DFT results

Compound & Space group & measured & Method & Remark & Calculated Eg [eV] \\
\hline
cesium silver zirconium selenide (Cs2Ag2ZrSe4) & P4_2/mcm, no. 132 & - & HSE06 & - & 2.7 \\
AgZn2BO4 & I-42m, no. 121 & - & DD-r2SCANH with spin-orbit coupling & - & 3.0 \\
magnesium niobium oxide (MgNb2O6) & P4_2/mnm, no. 136 & MgNb2O6 (Pbcn): optical gap 4.2 eV (single crystal, 15 K, optical absorption edge) & HSE06 & - & 3.6 \\
Ruddlesden-Popper Ba2ZrO4 & I4/mmm & - & HSE06 & - & 4.6 \\
Ga4SnSb2Se & I-42m, no. 121 & - & HSE06 & - & 0.7 \\
LuRhO3 perovskite & - & band gap 2.2 eV & r2SCAN & - & 1.3 \\
A15 Mo3Ir & - & band gap 0 eV (a metal, no gap) & PBEsol & - & 0.0 \\
orthorhombic NdGaO3 & - & band gap 3.8 eV (single crystal) & r2SCANh & 4f levels left out & 5.6 \\
LuYO2(O2) & Cm, no. 8 & - & HSE06 & - & 5.9 \\
hafnium molybdenum oxide (HfMoO4) & Cmmm, no. 65 & - & r2SCAN0 & - & 2.5 \\
CrTi3S6 & R-3 & - & r2SCAN & - & 0.0 \\
cadmium manganese oxide (Cd6MnO8) & Fm-3m, no. 225 & - & r2SCAN+U & - & 0.8 \\
rubidium lanthanum telluride (RbLa3Te4) & P6_3/mmc, no. 194 & - & r2SCAN+rVV10 & - & 0.0 \\
InGeTe3 & R-3 & - & vdW-DF-cx & - & 0.4 \\
Y4Zr3O12 & P-1 & - & HSE06 & - & 5.8 \\
SiTe2 & Ibam & - & r2SCAN+rVV10 & - & 0.4 \\
Nd2O2Se & P-3m1, no. 164 & - & an optimally tuned hybrid & 4f levels left out & 3.8 \\
SbTeI & C2/m, no. 12 & SbTeI (phase not stated): optical gap 1.25 eV (along c, E parallel to c) & HSE06 & - & 1.2 \\
LiYSiO4 & P2_1/c, no. 14 & - & HSE06 & - & 7.0 \\
vanadium nitride (V3N2) & Pmn2_1, no. 31 & - & r2SCAN & - & 0.0 \\
orthorhombic perovskite CaZrS3 & - & - & HSE06 & - & 2.0 \\
Sr2SbH & P4/nmm, no. 129 & - & r2SCAN+rVV10 & - & 1.2 \\
gallium phosphide (GaP) & - & band gap 2.27 eV (zincblende, 300 K) & an optimally tuned hybrid with spin-orbit coupling & - & 2.3 \\
KNaEuNbO5 & P4/nmm, no. 129 & - & HSE06 & - & 3.5 \\